1. corundum-type dititanium trioxide in R-3c: BLYP shear modulus of a randomly oriented polycrystal 85.8 GPa, isotropic Young's modulus 225 GPa, ν<sub>iso</sub> 0.313, elastic stiffness constant C<sub>11</sub> 319 GPa, elastic stiffness constant C<sub>12</sub> 142 GPa, elastic stiffness constant C<sub>13</sub> 149 GPa [observed: shear modulus = 94.5 GPa, Poisson's ratio = 0.302 (α-Al2O3 type, 296 K, Hill average of single-crystal constants, ultrasonic pulse)]
2. alpha-potassium hydrogen fluoride in I4/mcm: r2SCAN+rVV10 lattice parameter along the a axis 5.574 angstrom, lattice constant c 6.654 angstrom [observed: a = 5.681, c = 6.824 Å (tetragonal)]
3. barite-type perchlorate of potash: B3LYP (remark: of the electrons alone, at long wavelengths) refractive index 1.44, optical anisotropy Δn 0.00300 [observed: refractive index = 1.4737 (orthorhombic)]
4. inverse spinel diiron nickel tetraoxide in Imma: PBE+D3 (remark: D3 may have made this false) heat of formation -1.19 eV per atom [observed: NiFe2O4 (trevorite, Fd-3m): formation enthalpy = -258.1 kcal/mol]
5. BiSbTeSe2 in R3m, on the r2SCAN+D4 structure: DFT-r2SCAN ε<sub>inf</sub> 20.3 [observed: BiSbTeSe2 (alloy, R-3m): electronic permittivity = 35 (in the basal plane, infrared reflectance and interference fringes)]
6. cubic elpasolite Cs<sub>2</sub>KMnF<sub>6</sub>: r2SCAN0 (remark: in the listed cell's axes, as a mean over any domains of the calculated I4/mmm structure) elastic stiffness constant C<sub>11</sub> 74.9 GPa, elastic stiffness constant C<sub>12</sub> 22.8 GPa, elastic stiffness constant C<sub>13</sub> 22.8 GPa, elastic stiffness constant C<sub>33</sub> 74.9 GPa, elastic stiffness constant C<sub>44</sub> 16.0 GPa, elastic stiffness constant C<sub>66</sub> 16.0 GPa
7. CdCl2-type cobalt dichloride: vdW-DF3-opt2 spin magnetic moment of Co 2.47 μ_B [observed: ordered moment = 3.1 μB (rhombohedral, for Co, neutron diffraction)]
8. tungsten tetrachloride oxide in I4: r2SCAN+D4 lattice parameter along the a axis 8.541 angstrom, lattice constant c 3.916 angstrom [observed: a = 8.48, c = 3.99 Å]